We ran optB88-vdW on weberite-type TaY3O7 [C2221] (+1% uniaxial strain along [010]) and found that its hole effective mass mh* harmonically averaged over directions is 1.848 mₑ. When Co2Ni5 [Immm] (+2% uniaxial strain along [100]) is calculated with GGA-PBEsol, the magnetic moment is 0.91 μB per atom. We ran GGA-PBE on HfPbO2S [P4/mmm] (at 3 GPa) and found that its theoretical minimum direct energy gap is 1.515 eV. We ran PBE+D3(BJ) on In3GaSe2S2 [P3m1] and found that its arithmetic mean of the Voigt and Reuss shear moduli is 15.99 GPa, its Hill-averaged Young's modulus is 40.67 GPa, its elastic stiffness constant C11 is 72.94 GPa, its elastic stiffness constant C12 is 23.32 GPa and its elastic stiffness constant C13 is 12.68 GPa. We ran r²SCAN on CaAg [Cmcm] and found that its ΔHf is -0.31 eV per atom. In experiments on CaAg (Cmcm), the formation enthalpy is -56 kJ/mol (alpha-TlI type, solution calorimetry). We ran GGA-PBEsol on BaCaZr2O6 [P4/mmm] and found that its V/N is 14.2 Å3/atom. We ran GFN1-xTB (tight binding) on zinc-blende BP [F-43m] (-1.5% biaxial strain in the (001) plane) and found that its E_strain is 5.885 meV atom⁻¹ and its average in-plane stress (tensile positive) is -5.369 GPa. When Si2GeN4 [P21/m] (+1.2% biaxial strain in the (100) plane) is calculated with GFN1-xTB (tight binding), the CBM effective mass is 0.91 mₑ.